Simulation summary

formula	space group	system	theory	remark	result	lab value
ZrTaIrZn	P4mm	-	rSCAN	-	density of states N(E) averaged over approximately E$_{F}$ ± 0.2 eV 0.762 states/eV per atom; avg. Fermi velocity v$_{F}$ 3.706 10⁵ m/s	-
NiAuPd$_{2}$In$_{2}$	P3m1	using the NiAuCu$_{2}$In$_{2}$ cell parameters	BLYP	-	density of states N(E) averaged over approximately E$_{F}$ ± 0.2 eV 0.459 states/eV per atom	-
TiCo$_{2}$Al	P4/mmm	uniaxial strain ∥ [001]: -3%	r2SCAN	-	density of states N(E) averaged over approximately E$_{F}$ ± 0.2 eV 0.287 states/eV per atom; avg. Fermi velocity v$_{F}$ 4.460 10⁵ m/s; spin polarization near the Fermi level 90.45 %; largest local magnetic moment (spin contribution) 0.845 μ_B; energy difference ΔE with respect to the unstrained lattice 7.797 meV/atom; axial stress under uniaxial loading (tensile positive) -7.338 GPa	unstrained TiCo2Al (Fm-3m): ordered moment = 0.35 μB (for Co)
Fe$_{2}$Co$_{3}$Ni$_{3}$	P4mm	-	PBEsol	-	density of states N(E) averaged over approximately E$_{F}$ ± 0.2 eV 0.811 states/eV per atom; spin polarization near the Fermi level -53.49 %; largest local magnetic moment (spin contribution) 2.666 μ_B	-
TiRuNiPt	P4mm	-	PBEsol	-	density of states N(E) averaged over approximately E$_{F}$ ± 0.2 eV 1.076 states/eV per atom; avg. Fermi velocity v$_{F}$ 2.115 10⁵ m/s	-
NiAs-type NiTe	P63/mmc	-	PBEsol	doubtful	density of states N(E) averaged over approximately E$_{F}$ ± 0.2 eV 0.644 states/eV per atom; avg. Fermi velocity v$_{F}$ 4.425 10⁵ m/s	-
LiLaAg$_{2}$	P4/mmm	-	PW91	-	density of states N(E) averaged over approximately E$_{F}$ ± 0.2 eV 0.669 states/eV per atom; avg. Fermi velocity v$_{F}$ 5.154 10⁵ m/s; isotropic shear modulus μ (Hill approximation) 17.81 GPa; E$_{VRH}$ 47.22 GPa; elastic modulus C$_{11}$ 83.91 GPa; elastic modulus C$_{12}$ 19.99 GPa	-
CoNi$_{3}$Si$_{4}$	R3	+2% (0001) biaxial strain	LDA	-	density of states N(E) averaged over approximately E$_{F}$ ± 0.2 eV 0.339 states/eV per atom	-
SnSeTe	P$\bar{3}$m1	using the WSeTe cell parameters	PBE+rVV10L	-	density of states N(E) averaged over approximately E$_{F}$ ± 0.2 eV 0.633 states/eV per atom	-
ZnRuP$_{2}$	R3m	under biaxial strain of +2.4% in the (0001) plane, other dimensions fixed	AM05	-	density of states N(E) averaged over approximately E$_{F}$ ± 0.2 eV 0.801 states/eV per atom; avg. Fermi velocity v$_{F}$ 3.393 10⁵ m/s	-
BiPd	Pm$\bar{3}$m	-	PBEsol	-	density of states N(E) averaged over approximately E$_{F}$ ± 0.2 eV 0.395 states/eV per atom; avg. Fermi velocity v$_{F}$ 10.11 10⁵ m/s	-
Li	Fm-3m	-	AM05	-	density of states N(E) averaged over approximately E$_{F}$ ± 0.2 eV 0.494 states/eV per atom; avg. Fermi velocity v$_{F}$ 7.987 10⁵ m/s; isotropic shear modulus μ (Hill approximation) 5.72 GPa; E$_{VRH}$ 14.88 GPa; elastic modulus C$_{11}$ 14.40 GPa; elastic modulus C$_{12}$ 11.37 GPa	Li (Im-3m): shear modulus = 4.4 GPa (Voigt-Reuss-Hill average of measured elastic constants); Li (phase not stated): Young's modulus = 11.47 GPa (83 K)
SmS	Fm$\bar{3}$m	uniaxial strain ∥ [110]: +2%	PBEsol	-	density of states N(E) averaged over approximately E$_{F}$ ± 0.2 eV 4.039 states/eV per atom; avg. Fermi velocity v$_{F}$ 0.517 10⁵ m/s; spin polarization near the Fermi level 95.75 %; largest local magnetic moment (spin contribution) 5.471 μ_B; energy difference ΔE with respect to the unstrained lattice 2.495 meV/atom; axial stress under uniaxial loading (tensile positive) 1.827 GPa	-
CaMnPb	P4/nmm	-	WC	not the ground state	density of states N(E) averaged over approximately E$_{F}$ ± 0.2 eV 0.827 states/eV per atom; spin polarization near the Fermi level -32.30 %; largest local magnetic moment (spin contribution) 3.503 μ_B	-
Zn$_{2}$Ga$_{2}$C$_{3}$	R3m	using the Zn$_{2}$Sn$_{2}$C$_{3}$ cell parameters	PBEsol	-	density of states N(E) averaged over approximately E$_{F}$ ± 0.2 eV 0.554 states/eV per atom	-
LaB$_{6}$	Pm$\bar{3}$m	external pressure of 2.5 GPa	r2SCAN+D3(BJ)	-	density of states N(E) averaged over approximately E$_{F}$ ± 0.2 eV 0.118 states/eV per atom	-